Within SCAN, TiN in P63/mmc is found to have a volume of 10 Å³ per atom. Experiment gives TiN (Fm-3m) a volume of 9.49 Å³/atom (diffraction).

Within PBE+D3(BJ), HfPt$_2$Te$_6$ in C2/m is found to have a volume of 26 Å³ per atom.

Within r²SCAN, Hf$_2$N$_2$S in P$\bar{3}$m1 (remark: doubtful: it includes the strain energy of another functional's geometry) is found to have an energy relative to the P63/mmc structure of 16.77 meV/atom.

Within BLYP, Ca$_3$SrNb$_2$O$_9$ in P$\bar{3}$m1 (remark: doubtful) is found to have a hole mass (harmonic mean over directions) of 1.843 m_e.

Within GGA-PBEsol, MnCoPt in I4mm is found to have a volume of 13 Å³ per atom.

ZrSeS in P2$_1$3 was studied in GGA-PBEsol, where its lowest optical phonon at the zone centre (negative if imaginary) equals -257.6 cm⁻¹.

Within GGA-PBE, tetragonal ZrOS in P4/nmm (+1% biaxial strain in the (001) plane) is found to have an energy relative to the unstrained cell of 2.474 meV/atom and a mean in-plane stress, positive in tension of 2.993 GPa.

Pb2SnHgTe4 in P4/mmm was studied in GGA-PBEsol, where its bulk modulus equals 46 GPa.

Within GGA-PBEsol, K$_3$ClBr$_2$ in P$\bar{6}$m2 (P-6m2 order with 38% unlike pairs) is found to have a volume of 34 Å³ per atom.

Within r²SCAN+rVV10, Sr$_2$TiNbO$_6$ in P4/mmm (-1% biaxial strain in the (001) plane) (remark: doubtful: the k-mesh, or the interpolation on it, may be too coarse) is found to have a density of states within about 0.2 eV of the Fermi level of 0.198 states/eV per atom.

Within MACE-MPA-0 (machine-learned potential), KBiO$_2$ in R$\bar{3}$m is found to have a volume of 18 Å³ per atom. Experimentally, KBiO2 (C2/c) has a volume of 18.92 Å³/atom (diffraction).

Zr$_2$SSe$_3$ in P$\bar{3}$m1 was studied in HSE06@PBE, where its computed smallest direct gap equals 1.890 eV.

Within MACE-MPA-0 (machine-learned potential), LuYAl2O6 in P4/mmm is found to have a lowest optical phonon at the zone centre (negative if imaginary) of -94.54 cm⁻¹.

PbSb$_2$O$_6$ in P$\bar{3}$1m (+0.8% biaxial strain in the (10-10) plane) was studied in GGA-PBEsol, where its volume equals 15 Å³ per atom. When unstrained PbSb2O6 (P-31m) is measured, the volume is 14.54 Å³/atom (diffraction).

LiAsO$_3$ in R$\bar{3}$c was studied in LDA, where its electron effective mass equals 0.38 electron masses.

Within LAK, BaSrPt$_2$O$_6$ in P$\bar{6}$m2 is found to have a computed band gap of 2.2 eV.

Within GGA-PBE, Au3AsSe4 in I-42m is found to have a density of states within about 0.2 eV of the Fermi level of 0.507 states/eV per atom.

Within PBE+D3(BJ), MoReS$_4$ in P$\bar{6}$m2 is found to have a lattice constant a of 3.143 Å, a lattice constant c of 11.93 Å, a density of 6.673 g/cm³, a mean distance to the nearest neighbour of 2.398 Å, a shortest distance from Mo to its first shell of neighbours of 2.400 Å and a longest distance from Mo to its first shell of neighbours of 2.400 Å.

Ge$_2$Ga$_2$Te$_5$ in P$\bar{3}$m1 was studied in r²SCAN, where its density of states within about 0.2 eV of the Fermi level equals 0.335 states/eV per atom.

Within SCAN, GaAlSb$_2$ in P3m1 is found to have a volume of 29 Å³ per atom.

Within GGA-PBE, Pb$_2$ZrSnO$_6$ in P4mm is found to have an electron effective mass of 0.40 electron masses.

NiFe in P4mm (-1.5% biaxial strain in the (001) plane) was studied in GGA-PBEsol, where its density of states within about 0.2 eV of the Fermi level equals 0.755 states/eV per atom, its spin polarisation near the Fermi level equals -43.14 % and its largest spin moment on one atom equals 2.652 μB. When unstrained NiFe (alloy, Fm-3m) is measured, the ordered moment is 2.6 μB (for Fe, neutron diffuse scattering).

Within revPBE, RuFeNiAl in F$\bar{4}$3m (+1.6% uniaxial strain along [111]) is found to have a magnetic moment of 1.0 μB per atom.

Mg$_2$Hg$_2$OF$_6$ in Pmmn was studied in PBE+D3(BJ), where its hole mass (harmonic mean over directions) equals 3.295 m_e.

Within AM05, Fe$_2$SiO$_4$ spinel is found to have a density of states within about 0.4 eV of the Fermi level of 0.412 states/eV per atom, a spin polarisation near the Fermi level of -99.68 % and a largest spin moment on one atom of 3.582 μB. Experiment gives Fe2SiO4 (fayalite, Pnma) an ordered moment of 4 μB (for Fe, 10 K, M2 site, neutron diffraction).

CrWN$_2$ in R$\bar{3}$m was studied in r²SCAN (remark: not the ground state), where its density of states within about 0.2 eV of the Fermi level equals 0.383 states/eV per atom, its mean Fermi velocity equals 5.718 10⁵ m/s, its spin polarisation near the Fermi level equals 33.78 % and its largest spin moment on one atom equals 2.829 μB.

Within vdW-DF2, InB$_7$N$_8$ in Amm2 is found to have a volume of 11 Å³ per atom.

Within GGA-PBEsol, InGa3Al2P2As4 in P1 (P1 order with 43% unlike pairs) is found to have a formation energy of -0.4 eV per atom.

Within LDA, a two-dimensional crystal of PdTa$_2$S$_4$Se$_2$ is found to have a work function of 5.8 eV.

Sn$_3$Si$_5$ in C2/c (-3.6% uniaxial strain along [100]) was studied in GGA-PBE, where its longest distance from Si to its first shell of neighbours equals 2.631 Å and its mean transverse strain equals 0.766 %.

Within HSE06@PBE, orthorhombic GeS (+1% uniaxial strain along [010]) is found to have a computed band gap of 1.6 eV. In experiments on unstrained GeS (orthorhombic, Pnma), the band gap is 1.8 eV.

Ti4Mo2CN in P-3m1 (at 4 GPa) was studied in GGA-PBE, where its lattice constant a equals 2.918 Å, its lattice constant c equals 14.21 Å, its density equals 6.490 g/cm³, its mean distance to the nearest neighbour equals 2.276 Å, its shortest distance from N to its first shell of neighbours equals 2.070 Å and its longest distance from N to its first shell of neighbours equals 2.070 Å.